At the PBE+D3(BJ) level, ReMo<sub>3</sub>S<sub>5</sub>Se<sub>3</sub> (Pm) (+1% [010] uniaxial strain) shows a volume of 18.2 Å³ per atom.
According to r²SCAN, In2NP (P3m1) has a volume of 20.4 Å³ per atom.
According to PBEsol, WGeSi (I4mm) (6 GPa) has a volume of 13.7 Å³ per atom.
At the PET-MAD-S 1.6 (machine-learned potential) level, BiSbO4 (P-1) (at 5 GPa) shows a volume of 13.0 Å³ per atom. Experimentally, BiSbO4 (C2/c) at ambient pressure has a volume of 12.86 Å³/atom (293 K, diffraction).